With DFT-r2SCAN, we obtain for La2Cu3Ge5 in Ibam, no. 72 an imaginary part of the dielectric constant due to interband transitions at 0.5 eV of 71, an imaginary part of the dielectric constant due to interband transitions at 0.75 eV of 47, an imaginary part of the dielectric constant due to interband transitions at 1 eV of 37, an imaginary part of the dielectric constant due to interband transitions at 1.25 eV of 32, an imaginary part of the dielectric constant due to interband transitions at 1.5 eV of 29 and an imaginary part of the dielectric constant due to interband transitions at 2 eV of 23.

With r²SCAN+rVV10, we obtain for α-MgCl2 in R-3m a formation energy of -2.23 eV/atom. Experiment gives MgCl2 (R-3m) a formation enthalpy of -641.7 kJ/mol (298 K, reviewed thermochemical data).

Calculations on La2CoAuN in P4/mmm, no. 123 with DFT-r2SCAN yield an electron occupation of the 5d subshell per lanthanum atom of 2.1, a La 5d-band center vs. EF (occupied states) of -2.60 eV, an electron occupation of the 4f subshell per lanthanum atom of 0.2, a La 4f-band center vs. EF (occupied states) of -2.25 eV, an electron occupation of the 3d subshell per cobalt atom of 7.6 and a Co 3d-band center vs. EF (occupied states) of -2.30 eV.

With DFT-r2SCAN, we obtain for HfTiFe2Ir2Al2 in P-4m2, no. 115 a theoretical min. direct gap (incl. SOC) of 0.53 eV.

Calculations on BaCu2Sn in R-3m, no. 166 with DFT-r2SCAN yield a formation energy of -0.29 eV/atom.

With DFT-r2SCAN, we obtain for Ba2LaPuO6 in P21/c, no. 14 a magnetization M of 0.00 μB per atom.

With DFT-HSE06, we obtain for CeIn2GaI6 in R3 a theoretical direct band gap of 3.17 eV.

Calculations on CsBa(BH4)3 in P21212, no. 18 with DFT-r2SCAN yield a mean net atomic charge of Cs from Bader analysis of 0.89 e, a mean net atomic charge of Ba from Bader analysis of 1.60 e, a mean net atomic charge of B from Bader analysis of 1.79 e and a mean net atomic charge of H from Bader analysis of -0.65 e.